Simulation summary

| crystal | symmetry | case | method | remark | result | experiment |
|---|---|---|---|---|---|---|
| Al1 Fe6 Ga1 | #65 | - | DFT-r2SCAN | - | formation energy -0.15 eV/atom | - |
| Au3 Lu1 O6 | #164 | - | DFT-r2SCAN | - | shear modulus 25 GPa; Young's modulus 64 GPa | - |
| K1 La1 Mg1 O6 Te1 | #82 | O-site vacancy (V_O) | the study of a defect in HSE06 (with r2SCAN's lattice and size correction) | - | defect's donor level by HSE06, below the conduction-band bottom 2.15 eV; distance of the anion vacancy's deepest level from a band edge, by HSE06 2.15 eV | - |
| Ca8 Ge15 Hg1 O40 | #8 | - | r2SCANh | - | formation energy -2.19 eV/atom | - |
| Sr4CaSi2Sb | I4/mcm | - | DFT-r2SCAN | the magnetic order is undecided | largest atomic moment 0.05 μB; magnetisation 0.04 T; size of the spin polarisation at Fermi level 37 % | - |
| B2 Ga1 Mn5 | #140 | - | DFT-r2SCAN | - | density 7.01 g/cm³; energy above competing phases 89 meV/atom; cohesive energy 4.14 eV/atom; states at Fermi level 0.36 per eV per atom | - |
| CsCl-type RhIn | #221 | - | r2SCAN+rVV10 | - | volume 16.2 Å³/atom | volume 16.32 Å³/atom (diffraction) |
| Cl36 Na18 Pt1 V5 | #2 | - | DFT-HSE06 | - | calculated band gap 2.08 eV | - |
| C3 Pd2 V4 | #164 | - | DFT-r2SCAN | - | volume 10.9 Å³/atom | - |
| Zn5SbO7F | Imm2 | - | DFT-HSE06 | - | calculated band gap 3.11 eV | - |
| SrZnOTe | P63mc | - | HSEsol | - | formation energy -1.77 eV/atom | - |
| Gd2 O5 Se2 Ti2 | #139 | - | DFT-HSE06 | - | calculated least direct gap 1.27 eV | - |
| O11 Ti4 W1 | #11 | - | G0W0 from r2SCAN | - | calculated band gap by G0W0 2.96 eV | - |
| Cl1 Cu3 O1 | #67 | - | r2SCAN+D4 | - | bulk modulus 27 GPa | - |
| Ba1 Cu2 Ge1 S4 | #152 | - | DFT-r2SCAN | - | formation energy -0.97 eV/atom | - |
| F1 Ga2 In1 O4 | #160 | - | r2SCAN+rVV10 | - | magnetic moment 0.00 μB/atom | - |